Simulation summary

1. GaInSSe (#160): PBE+D3(BJ) lattice constant a 3.819 Å, lattice constant c 23.95 Å, density 4.867 g/cm³, mean distance to the nearest neighbour 2.507 Å, mean spacing of the layers 7.985 Å
2. lutetium(III) fluoride (#164): DFT (PBE) lattice constant a 3.926 Å, lattice constant c 4.315 Å, density 6.689 g/cm³, mean distance to the nearest neighbour 2.235 Å, shortest distance between two atoms 2.157 Å [experimental value: LuF3 (Pnma): density 8.29 g/cm³ (293 K)]
3. VGe₂Sb (#160): DFT (PBEsol) lattice constant a 3.633 Å, lattice constant c 20.09 Å, density 6.895 g/cm³, mean distance to the nearest neighbour 2.571 Å, shortest distance between two atoms 2.519 Å
4. chalcopyrite CuInSe2 (I-42d): DFT (PBEsol) lattice constant a 5.762 Å, lattice constant c 11.60 Å, density 5.801 g/cm³, mean distance to the nearest neighbour 2.449 Å, shortest distance between two atoms 2.393 Å [experimental value: a = 5.788, c = 11.604 Å (diffraction), density 5.89 g/cm³ (chalcopyrite)]
5. zinc silicon nitride (#156), with +1.2% equibiaxial strain parallel to (0001) in the ordered crystal's frame: DFT (PBE) lattice constant a 3.109 Å, lattice constant c 5.245 Å
6. AlNiY (#157), nickel-site copper (9-fold site), site fraction 1/9: DFT (r2SCAN) (remark: doubtful: the k-mesh, or the interpolation on it, may be too coarse) lattice constant a 7.052 Å, lattice constant c 3.795 Å
7. Mn₂Na₂AsSb (#99): DFT (PBEsol) (remark: not the ground state) lattice constant a 3.918 Å, lattice constant c 7.550 Å
8. wollastonite (CaSiO3) (P-1), In substituting for Si (site 2 of 3), 1 in 6: DFT (PBEsol) lattice constant a 7.193 Å, lattice constant b 7.408 Å, lattice constant c 8.091 Å, mean distance from the doped site to its 4 nearest neighbours 2.014 Å, change in volume per atom 4.967 %
9. Hf2ZrTi2N5 (R3m), Ta substituting for Zr, 1 in 4: DFT (LDA) lattice constant a 3.084 Å, lattice constant c 37.72 Å, mean distance from the doped site to its 6 nearest neighbours 2.193 Å, change in volume per atom -0.657 %
10. monoclinic GaInO₃: DFT (PBEsol) lattice constant a 12.97 Å, lattice constant b 3.227 Å, lattice constant c 6.008 Å, β of the conventional cell 101.8 °
11. In2GaN3 (P3m1), Pb substituting for In (site 4 of 4), 25% Pb: DFT (PBE) lattice constant a 3.482 Å, lattice constant c 17.39 Å, mean distance from the doped site to its 4 nearest neighbours 2.299 Å, change in volume per atom 3.818 %
12. Cu₃Co₄ (#156): DFT (PBEsol) lattice constant a 2.470 Å, lattice constant c 28.57 Å
13. WMo3SSe7 (P3m1): rev-vdW-DF2 lattice constant a 3.286 Å, lattice constant c 25.93 Å
14. NbVSe₂S₂ (#156): rev-vdW-DF2 lattice constant a 3.340 Å, lattice constant c 12.03 Å
15. dimanganese phosphide (#189), phosphorus-site selenium (site 1 of 2), with 11.1% selenium: DFT (PBE) lattice constant a 6.126 Å, lattice constant c 3.284 Å, mean distance from the doped site to its 9 nearest neighbours 2.515 Å, change in volume per atom 1.817 %
16. CdZnO2 (Pmm2), In substituting for Cd, under +1% of biaxial strain in the (100) plane (on the ordered crystal's own axes), 25% In: DFT (PBE) lattice constant a 3.388 Å, lattice constant b 3.458 Å, lattice constant c 5.018 Å, mean distance from the doped site to its 4 nearest neighbours 2.148 Å, change in volume per atom 0.585 %
17. AlAu₄ (#166): DFT (PBEsol) lattice constant a 2.980 Å, lattice constant c 32.65 Å
18. rubidium auride (#221): DFT (PBEsol) lattice constant a 4.029 Å [experimental value: a = 4.098 Å (293 K, diffraction)]
19. Mo2Se3Te (P3m1), Bi substituting for Se (site 3 of 3), under -1.5% of biaxial strain in the (0001) plane, 1 in 12: PBE+D3(BJ) lattice constant a 3.281 Å, lattice constant c 13.30 Å, mean distance from the doped site to its 3 nearest neighbours 2.846 Å, change in volume per atom 1.944 %
20. MoWSe₂Te₂ (#156), tungsten-site niobium, site fraction 1/4: r2SCAN+D3(BJ) lattice constant a 3.443 Å, lattice constant c 13.45 Å, mean distance from the doped site to its 6 nearest neighbours 2.662 Å, change in volume per atom 0.430 %
21. Mo₄S₃Se₂Te₃ (#156), molybdenum-site iron (site 2 of 4), site fraction 1/12: PBE+D3(BJ) lattice constant a 3.297 Å, lattice constant c 25.55 Å, mean distance from the doped site to its 6 nearest neighbours 2.523 Å, change in volume per atom -0.503 %
22. FeNi (#187): DFT (PBEsol) lattice constant a 2.471 Å, lattice constant c 4.058 Å, density 8.863 g/cm³, mean distance to the nearest neighbour 2.471 Å, shortest distance between two atoms 2.471 Å [experimental value: FeNi (tetrataenite, P4/mmm): density 8.28 g/cm³]
23. AlCuRu (#216): DFT (r2SCAN) lattice constant a 5.629 Å
24. beta-carborundum: DFT (PBE) lattice constant a 4.386 Å, density 3.155 g/cm³, mean distance to the nearest neighbour 1.899 Å, shortest distance between two atoms other than H 1.899 Å [experimental value: a = 4.359 Å (3C, 300 K), density 3.211 g/cm³ (3C)]